- C (Fd-3m): r2SCAN meta-GGA volume per atom 5.6 A^3/atom; vs observed: volume = 5.67 Å³/atom (323 K, diffraction)
- AgLaF4 (P-6m2): r2SCAN+D3(BJ) calculated minimum direct energy gap 3.136 eV
- hcp Os, (11-20)-plane biaxial strain: +1%: DFT (PBE) a 2.770 angstrom, cell parameter along the c axis 4.391 angstrom, mass density 21.82 g/cc, mean nearest-neighbor separation 2.710 angstrom, shortest center-to-vertex distance in the Os coordination polyhedron 2.710 angstrom, maximum distance from Os to its first-shell neighbors 2.770 angstrom; vs observed: unstrained Os (P63/mmc): a = 2.734, c = 4.32 Å (299 K); unstrained Os (hcp, P63/mmc): density = 22.7 g/cm³
- ordered Ta<sub>0.25</sub>Nb<sub>0.75</sub>As<sub>0.5</sub>P<sub>0.5</sub> (Cm): DFT (PBEsol) a 11.95 angstrom, lattice constant b 3.360 angstrom, cell parameter along the c axis 6.789 angstrom, mass density 8.533 g/cc, mean nearest-neighbor separation 2.541 angstrom, β (conventional cell) 106.5 degrees
- ordered Mg<sub>0.2</sub>Cd<sub>0.8</sub>O (R3m): DFT-LDA bulk modulus B 118 GPa
- CdHgZnSe<sub>3</sub> (P3m1): PBE+D3(BJ) (remark: doubtful: the gap is so narrow that the bands may be crossed or inverted) calculated minimum direct energy gap 0.109 eV
- WS<sub>2</sub> (Pa-3): r2SCAN meta-GGA (remark: doubtful: it includes the strain energy of another functional's geometry) energy per atom referenced to the R3m structure 698.8 meV per atom
- ZrHf2Nb2N5 (R3m), on the lattice of ZrTi2Nb2N5: DFT (PBE) mean nearest-neighbor separation 2.185 angstrom, average of the 6 shortest interatomic distances from the Hf site 2.198 angstrom
- HfSnO<sub>4</sub> (Cmmm), uniaxial [001] strain of -2.4%: DFT (PBEsol) maximum distance from Sn to its first-shell neighbors 2.082 angstrom, mean transverse normal strain 0.804 %
- Cu (Fm-3m): MEAM (force field) volume per atom 11.8 A^3/atom; vs observed: volume = 11.81 Å³/atom (diffraction)
- MoP<sub>2</sub> (C2/m), +1.12% [010]/[001] shear strain: DFT (PBE) calculated VBM–CBM gap 0.00 eV; vs observed: unstrained MoP2 (orthorhombic Cmc21): band gap = 0 eV (metallic, no gap)
- Zn2Ga3AlO8 (R-3m), +1.5% biaxial strain in the (0001) plane: PET-OMat-S+D3(BJ) (machine-learned potential) volume per atom 10.6 A^3/atom
- AuCuSnBi (P3m1): r2SCAN meta-GGA volume per atom 22.2 A^3/atom
- Hg<sub>2</sub>Cr<sub>2</sub>OF<sub>6</sub> (I4<sub>1</sub>/amd): PBE+U highest spin moment of any atom 3.320 μ_B
- Li2BiPF12 (P-1), on the lattice of Li2BiAsF12: HSE06@PBE calculated VBM–CBM gap 4.57 eV
- ordered GeS<sub>0.5</sub>Se<sub>0.5</sub> (Pmn2<sub>1</sub>), (010)-plane biaxial strain: +0.8%: SCAN calculated VBM–CBM gap 1.11 eV; vs observed: unstrained GeS0.5Se0.5 (alloy, Pnma): band gap = 1.38 eV (polarised absorption and photoreflectance)
- CrSb (Cmcm): DFT (PBEsol) ΔE<sub>f</sub> 0.15 eV/atom; vs observed: CrSb (P63/mmc): formation enthalpy = -5.999 kJ/mol (powder, 298 K, high-temperature direct synthesis calorimetry)
- Cs2HfI6 (Fm-3m), +2% biaxial strain in the (110) plane: DFT (PBEsol) volume per atom 43.8 A^3/atom; vs observed: unstrained Cs2HfI6 (Fm-3m): volume = 43.46 Å³/atom (diffraction)
- GaAl<sub>2</sub>B<sub>3</sub>N<sub>6</sub> (Cm), uniaxial [100] strain of +1.5%: DFT (PBEsol) volume per atom 8.3 A^3/atom
- NiCu<sub>2</sub>Al<sub>3</sub> (Fmm2): DFT (PBE) volume per atom 14.9 A^3/atom
- cubic RbPbI3 (Pm-3m): DFT (PBE) single-crystal elastic constant C44 2.99 GPa, Poisson's ratio ν<sub>H</sub> in the Hill approximation 0.317, longitudinal wave speed c<sub>L</sub> in a polycrystal 2.326 km/s, aggregate shear-wave velocity V<sub>S</sub> 1.204 km/s, Debye temperature derived from elastic moduli 107.5 K
- ordered Zn<sub>0.5</sub>Cd<sub>0.5</sub>SiO<sub>3</sub> (Cm): PBE+D3 calculated minimum direct energy gap 1.415 eV
- HgZn<sub>5</sub>STe<sub>5</sub> (P3m1): PET-MAD-S 1.6 (machine-learned potential) volume per atom 28.1 A^3/atom
- layered LiNbO<sub>2</sub>, uniaxial [0001] strain of -1.2%: DFT (PBEsol) volume per atom 9.3 A^3/atom; vs observed: unstrained LiNbO2 (P63/mmc): volume = 9.66 Å³/atom (diffraction)